First-principles data

Q: What does r²SCAN give for ordered Mg₀.₂₅Hg₀.₂₅Zn₀.₅S in P4̄m2, No. 115?
A: The directionally averaged hole effective mass (harmonic mean) is 0.479 mₑ.

Q: What does LDA give for Zr₄CN₃ in R3̄m, No. 166 (at 9 gigapascals)?
A: The electronic DOS in a window of about ±0.2 eV centered on the Fermi energy is 0.281 states/eV per atom.

Task: estimate the HSE06 result for RhCu₂ in Fd3̄m, No. 227.
Answer: net magnetization 0.30 Bohr magnetons per atom

Task: estimate the r2SCAN+rVV10+SOC result for Pb₂AsI in R3̄m, No. 166.
Answer: V/N 32.4 Å^3/atom

Task: estimate the PBEsol result for Ba2AlTaO6 in Fm-3m.
Answer: static dielectric constant ε0 22.9

Q: What does r²SCAN give for Ta₇Cr in Cmmm, No. 65?
A: The mass density is 15.86 g/cm^3, the mean nearest-neighbour (NN) spacing is 2.770 Å, the a-axis length is 6.532 Å, the b lattice parameter is 13.05 Å, the lattice parameter c is 3.239 Å and the average distance from the Cr site to its 8 nearest neighbors is 2.727 Å.

Task: estimate the LDA result for Ru₂IrNi in Pmm2, No. 25 (remark: doubtful: it includes the strain energy of another functional's geometry).
Answer: formation energy from the elements 0.07 eV/atom

Q: What does r²SCAN give for Pt₃In₄ in R3̄m, No. 166 (constrained to the Rh₃In₄ lattice)?
A: The calculated Eg is 0.00 eV.

Task: estimate the PBEsol result for Cd₄Zn₂SeS₃Te₂ in C2, No. 5 (-1.5% (001) biaxial strain).
Answer: energy relative to the unstrained structure 2.111 meV atom⁻¹ and avg. in-plane stress (+ = tension) -0.875 GPa

Task: estimate the PBEsol result for Ba2AgCuAs2 in P-6m2.
Answer: V/N 25.6 Å^3/atom

Q: What does HSE06 give for LiAg₂Si in Fm3̄m, No. 225?
A: The formation energy from the elements is -0.09 eV/atom.

Q: What does SevenNet-0 (machine-learned potential) give for La3SnO in Pm-3m (+1.6% biaxial strain in the (001) plane)?
A: The lowest optical phonon frequency at Γ (imaginary shown as negative) is 32.68 cm-1.

Q: What does r²SCAN give for GdTmIn in P63/mmc?
A: The formation energy from the elements is -0.44 eV/atom.

Task: estimate the LDA result for ScAlO₃ in Pm3̄m, No. 221.
Answer: V/N 9.0 Å^3/atom
Experimentally, ScAlO3 (Pnma) has a volume of 9.30 Å³/atom (diffraction).

Q: What does r²SCAN give for VGa2F4 in I4/mmm?
A: The C11 is 153.2 GPa, the C12 is 43.87 GPa, the C13 is 12.61 GPa, the C33 is 130.0 GPa, the C44 is 16.15 GPa and the highest spin magnetic moment among all atomic sites is 1.778 Bohr magnetons.

Task: estimate the MACE-MPA-0 (machine-learned potential) result for ScPdAg₄ in F4̄3m, No. 216.
Answer: lowest optical phonon frequency at Γ (imaginary shown as negative) -40.28 cm-1

Task: estimate the HSE06 result for Cs₂TeS₂ in Cmc2₁, No. 36.
Answer: lowest optical phonon frequency at Γ (imaginary shown as negative) 29.62 cm-1

Task: estimate the PET-OMat-S (machine-learned potential) result for IrNiSi₂ in Pmm2, No. 25.
Answer: V/N 12.8 Å^3/atom

Task: estimate the HSE06 result for Sc₆GaN₇ in R3̄, No. 148.
Answer: calculated Eg 1.42 eV

Task: estimate the TASK result for CsRbHgTe in F4̄3m, No. 216 (remark: doubtful).
Answer: directionally averaged hole effective mass (harmonic mean) 1.317 mₑ

Task: estimate the r²SCAN result for CrAu₃ in Pm3̄m, No. 221.
Answer: electronic DOS in a window of about ±0.2 eV centered on the Fermi energy 0.318 states/eV per atom, average vF 6.704 10⁵ m/s, electron spin polarization in an energy window around EF -13.66 % and highest spin magnetic moment among all atomic sites 4.079 Bohr magnetons

Task: estimate the vdW-DF2 result for Cd₂YSi₂ in I4/mmm, No. 139.
Answer: electronic DOS in a window of about ±0.2 eV centered on the Fermi energy 0.294 states/eV per atom

Q: What does PBEsol give for Cu2PbS2Se in Imm2?
A: The electronic DOS in a window of about ±0.2 eV centered on the Fermi energy is 0.654 states/eV per atom, the modulus of rigidity (Hill average) is 16.18 GPa, the E_Hill is 44.92 GPa, the Hill-averaged Poisson ratio is 0.389, the speed of sound (longitudinal, polycrystalline) is 3.800 km/s and the vt (polycrystal) is 1.622 km/s.

Task: estimate the LDA result for Au3AgCu2 in P4/mmm (remark: doubtful: it relaxed to a cell whose proportions differ from the given one's by over 8%; without LO-TO splitting).
Answer: maximum zone-center phonon frequency (no LO-TO splitting) 220 cm-1

Task: estimate the rVV10 result for γ-GaSe in R3m, No. 160 (sheared by +1.5% between the [112̄0] and [11̄00] axes) (remark: without LO-TO splitting).
Answer: maximum zone-center phonon frequency (no LO-TO splitting) 287 cm-1
In the lab, unstrained GaSe (γ, R3m) shows a highest zone-centre phonon of 307.4 cm⁻¹ (single crystal, 298 K, A1 mode, Raman scattering).

Q: What does SevenNet-0 (machine-learned potential) give for ZrW₂N₃ in Cm, No. 8 (remark: doubtful: it relaxed to a cell whose proportions differ from the given one's by over 8%)?
A: The V/N is 11.3 Å^3/atom.

Task: estimate the CHGNet 0.3.0 (machine-learned potential) result for NaAgAl₂S₄ in I4̄, No. 82 ((001) in-plane biaxial strain of +2%, no out-of-plane cell relaxation) (remark: without LO-TO splitting).
Answer: maximum zone-center phonon frequency (no LO-TO splitting) 309 cm-1

Q: What does r2SCAN+rVV10 give for ordered GeSSe₀.₅Te₀.₅ in P3m1, No. 156?
A: The lowest optical phonon frequency at Γ (imaginary shown as negative) is 23.57 cm-1.

Q: What does PET-OMat-S (machine-learned potential) give for MgGeP2 in P-4m2 (-1% uniaxial strain along [100])?
A: The energy relative to the unstrained structure is 0.814 meV atom⁻¹ and the uniaxial stress σ (positive in tension) is -1.083 GPa.

Task: estimate the SevenNet-0 (machine-learned potential) result for AlSiP in R3m, No. 160.
Answer: V/N 20.9 Å^3/atom

Task: estimate the PBEsol result for B2 ScAg in Pm-3m.
Answer: V/N 19.4 Å^3/atom
Experiment gives ScAg (Pm-3m) a volume of 19.86 Å³/atom (diffraction).

Task: estimate the HSE06 result for In₂AlN₂Sb in P3m1, No. 156 (remark: doubtful).
Answer: electronic DOS in a window of about ±0.4 eV centered on the Fermi energy 0.119 states/eV per atom